Crystal	Symmetry	System	expt.	Functional	Volume [Å³ per atom]
InCu3S2	C2/m	-	-	r2SCAN0	18
Mg3BN3	P4/mmm	uniaxial [001] strain of -1.2%	unstrained Mg3BN3 (P63/mmc): volume 12.46 Å³/atom (diffraction)	LDA	10